Within GGA-PBEsol, ordered Hg$_{0.25}$Zn$_{0.75}$S$_{0.5}$Se$_{0.5}$ [Cm, #8] (+1.5% strain along [100], no Poisson relaxation) is found to have a calculated band gap E$_{g}$ of 0.4 eV.

GaAl$_{2}$P$_{3}$ [P3m1, #156] was studied in GFN1-xTB (tight binding), where its lowest zone-center optical phonon frequency (negative if imaginary) equals 73.62 1/cm.

Ti$_{5}$Al$_{2}$C$_{3}$ MAX phase was studied in GGA-PBE, where its lattice constant a equals 3.075 Å, its c-axis length equals 48.57 Å, its D$_{calc}$ equals 4.125 g cm⁻³, its average distance from each atom to its closest neighbor equals 2.262 Å, its shortest C–neighbor distance in the first coordination shell equals 2.075 Å and its longest C bond length in the first coordination shell equals 2.197 Å. In experiments on Ti5Al2C3 (R-3m), a = 3.064, c = 48.23 Å (powder, X-ray diffraction).

ordered Mg$_{0.5}$Zn$_{0.5}$O [Cm, #8] (Cm ordered phase, 54% dissimilar pairs) was studied in GGA-PBE, where its heat of formation equals -2.1 eV atom⁻¹.